{"compound": "ordered AlP0.2As0.8(11-20) surface", "space_group": "R3m", "system": "t_film = 6.0 Å", "method": "MACE-MPA-0 (machine-learned potential)", "surface energy σ [J/m2]": 0.67}
{"compound": "CdAl5", "space_group": "P2/m", "method": "PET-OMAD-S (machine-learned potential)", "K_0 [GPa]": 75}
{"compound": "fcc Ir(0 0 1) surface", "system": "t_film = 9.7 Å", "method": "PBE", "density of states within about 0.2 eV of the Fermi energy [states/eV per atom]": 1.080}
{"compound": "cubic AlP", "method": "PBEsol", "volume [A^3/atom]": 20.5}
{"compound": "AgBF4", "space_group": "Cmcm", "method": "PET-MAD-S 1.6+D3(BJ) (machine-learned potential)", "volume [A^3/atom]": 13.1, "experiment": "AgBF4 (Pnma): volume = 12.09 Å³/atom (diffraction)"}
{"compound": "NiO(0 0 1) surface", "space_group": "Fm-3m", "system": "t_film = 4.2 Å", "method": "PBE", "remark": "not the ground state", "work function φ [eV]": 4.39, "experiment": "NiO (Fm-3m): work function = 6.3 eV (photoemission spectroscopy)"}
{"compound": "Pd", "space_group": "Fm-3m", "system": "(001) surface, 5.9 Å film", "method": "rVV10", "computed VBM–CBM gap [eV]": 0.00, "experiment": "bulk Pd (Fm-3m): band gap = 0 eV (a metal, no gap)"}
{"compound": "InGaB6N4P4", "space_group": "Cm", "method": "PBE", "remark": "doubtful: it includes the strain energy of another functional's geometry", "mixing energy relative to GaB3N2P2 and InB3N2P2 in the Cm structure [meV atom⁻¹]": 19.57}
{"compound": "In4GaSb5", "space_group": "R3m", "method": "PBE", "modulus of rigidity (Hill average) [GPa]": 20.18, "Hill Young's modulus E_H [GPa]": 51.42, "elastic constant C11 [GPa]": 67.54, "elastic constant C12 [GPa]": 24.68, "elastic constant C13 [GPa]": 20.57, "elastic constant C33 [GPa]": 74.18}
{"compound": "tetragonal SiS2(1 1 0) surface", "space_group": "I-42d", "system": "t_film = 11.4 Å", "method": "HSE06", "computed VBM–CBM gap [eV]": 3.52}
{"compound": "SnPbTe2", "space_group": "P4/mmm", "method": "r2SCAN+rVV10", "volume [A^3/atom]": 33.0}
{"compound": "ZrSiS(1 0 0) surface", "space_group": "P4/nmm", "system": "t_film = 8.9 Å", "method": "r2SCAN", "work function φ [eV]": 4.54}
{"compound": "ordered W0.5Mo0.5O3", "space_group": "P4mm", "system": "neutral vacancy on the O sublattice (next to 1 W), 32-atom supercell", "method": "r2SCAN", "displacement d_max of the most displaced host atom [angstrom]": 0.452}
{"compound": "LiSi2N3(1 1 0) surface", "space_group": "Cmc2_1", "system": "t_film = 13.8 Å", "method": "PBEsol", "remark": "doubtful: it includes the strain energy of another functional's geometry", "surface energy σ [J/m2]": 1.77}
{"compound": "TiRuO4(0 1 0) surface", "space_group": "Cmmm", "system": "t_film = 6.6 Å", "method": "PBEsol", "magnetic moment [μB per atom]": 0.17}
{"compound": "MoSTe", "space_group": "P-3m1", "method": "SevenNet-0+D3(BJ) (machine-learned potential)", "volume [A^3/atom]": 20.0}